DFT (r2SCAN) predicts that CaMgTl2BrCl5 [P1] (remark: doubtful) has a lowest optical phonon at the zone centre (negative if imaginary) of 19.56 cm⁻¹, a mean electronic relative permittivity of 3.451 and a long-wavelength refractive index (mean over directions) of 1.858.
SevenNet-0 (machine-learned potential) gives Cu₂Al₂SeS₃ [C2] a transverse speed of sound in a polycrystal of 2.732 km/s and an elastic Debye temperature of 338.9 K.
DFT (LDA) predicts that Ga₃AlAs₃N [Pmm2] (remark: doubtful: it includes the strain energy of another functional's geometry) has an energy of formation of -0.38 eV per atom.
hybrid DFT (HSE06) gives K₂Li₄BiSb [Pmm2] a lattice constant a of 4.803 Å, a lattice constant b of 7.137 Å, a lattice constant c of 6.600 Å, a density of 3.205 g/cm³, a mean distance to the nearest neighbour of 2.976 Å and a shortest distance from K to its first shell of neighbours of 3.513 Å.
LAK predicts that Ga₅P₄As [R3m] has a calculated band gap of 1.97 eV. In the lab, Ga5P4As (alloy, F-43m) shows a band gap of 2.2 eV (300 K).
hybrid DFT (HSE06) gives Mg₂ScPb [P4/mmm] an elastic constant C13 of 25.83 GPa, an elastic constant C33 of 91.90 GPa, an elastic constant C44 of 44.41 GPa, a Poisson's ratio (Hill average) of 0.206, a longitudinal speed of sound in a polycrystal of 4.397 km/s and a transverse speed of sound in a polycrystal of 2.674 km/s.
DFT (PBEsol) predicts that HfAgInSn [Pmmm] has a bulk modulus of 101 GPa.
DFT (r2SCAN) gives CaPbF₄ [P4/mmm] a calculated band gap of 4.84 eV.
r2SCAN+D3(BJ) predicts that SnGeSSe₃ [Pm] (remark: doubtful: the gap is so narrow that the bands may be inverted) has a mean electron mass of 0.32 electron masses.
r2SCAN+SOC predicts that Cu4ZrTe4 [I-42m] has a hole mass (harmonic mean over directions) of 0.627 m_e.
optB88-vdW gives Ca2NiN2 [I4/mmm] a largest spin moment on one atom of 0.888 μB.
DFT (LDA) gives ScInN2 [R-3m] (+1.6% biaxial strain in the (0001) plane) an energy relative to the unstrained cell of 8.298 meV/atom and a mean in-plane stress, positive in tension of 6.971 GPa.
rSCAN predicts that 2H-SiGe has a volume of 21.4 Å³ per atom.
hybrid DFT (HSE06) predicts that ZnHg₂SSe₂ [Cmc2₁] (lattice fixed to that of CdHg₂SSe₂) has a calculated smallest direct gap of 0.586 eV.
DFT (r2SCAN) predicts that ZrRu₂Si [Fm3̄m] (at 6 GPa) has a lowest optical phonon at the zone centre (negative if imaginary) of 232.2 cm⁻¹, a mean lattice thermal conductivity at 300 K of 19.22 W/(m K) and a mean lattice thermal conductivity at 300 K with a single isotope of each element of 22.06 W/(m K).
DFT (r2SCAN) gives Lu2In2GaN5 [R-3m] a calculated smallest direct gap of 1.704 eV.
PET-OMat-S (machine-learned potential) predicts that BaRh₂Cd [R3̄m] has a volume of 26.5 Å³ per atom.
DFT (r2SCAN) predicts that B₄PBiSb₂ [R3m] has a lowest optical phonon at the zone centre (negative if imaginary) of 67.36 cm⁻¹.
BLYP gives Ba₃Au₂Zn₂As₄ [P3̄m1] a bulk modulus of 47 GPa.
DFT (r2SCAN) gives Ge5S3Se2 [C2/m] a mean distance from the Ge site to its 6 nearest neighbours of 2.747 Å.
DFT (PBEsol) predicts that Pb₂Sn₂HgS₅ [Cm] (+1.5% biaxial (010) strain at constant perpendicular cell length) has a lowest optical phonon at the zone centre (negative if imaginary) of 21.63 cm⁻¹.
DFT (r2SCAN) predicts that Ti₃W₅ [Im3̄m] has a density of 13.90 g/cm³, a mean distance to the nearest neighbour of 2.742 Å, a lattice constant a of 6.332 Å and a mean distance from the Ti site to its 8 nearest neighbours of 2.742 Å.
SevenNet-0 (machine-learned potential) gives InGeAlTe₃ [P3m1] an energy of formation of -0.25 eV per atom.
HSEsol predicts that Pd₂Fe₇ [P3̄1m] has a density of states within about 0.2 eV of the Fermi level of 0.317 states/eV per atom, a spin polarisation near the Fermi level of -30.27 % and a largest spin moment on one atom of 3.246 μB.
DFT (PBEsol) predicts that barium hexafluoroiridate(IV) [R3̄m] has a density of states within about 0.2 eV of the Fermi level of 0.930 states/eV per atom, a spin polarisation near the Fermi level of -97.99 % and a largest spin moment on one atom of 0.550 μB.
DFT (PBEsol) predicts that Mo2AuC [P63/mmc] (remark: without LO-TO splitting) has a top optical phonon of 664 cm⁻¹.
WC gives La₃GeTe₂ [P3̄m1] an energy of formation of -1.40 eV per atom.
HSE06+D3(BJ) gives Pd₂SiGeS₈ [P1̄] a calculated band gap of 1.06 eV.
PET-OMAD-S (machine-learned potential) predicts that In2Ga2As3Sb [P3m1] (+1.6% uniaxial strain along [1-100]) has a volume of 27.1 Å³ per atom.
DFT (PBEsol) predicts that SrPdZnGa₂ [I4̄m2] has an energy of formation of -0.52 eV per atom.
DFT (r2SCAN) predicts that MgCo₂In [Fm3̄m] has an energy of formation of 0.20 eV per atom.
DFT (PBEsol) predicts that KAgAl₂S₄ [I4̄2m] has an energy of formation of -0.90 eV per atom.